formula; symmetry; experiment; method; remark; result
MgCd2ZnTe4; I-42m, no. 121; -; r²SCAN; -; volume per atom 33.2 Å^3/atom
orthorhombic praseodymium scandate; -; volume 13.01 Å³/atom (298 K, diffraction); r²SCAN; -; volume per atom 13.1 Å^3/atom
Li2Pd3Pt; C2/m; -; r²SCAN; -; volume per atom 14.2 Å^3/atom
CaSb3O6; R-3, no. 148; -; r²SCAN+rVV10, for the best-conducting or the mean polarisation; only of the mean ε; ħω_p of the lowest plasmon (most conductive polarisation or polarisation average) 0.83 eV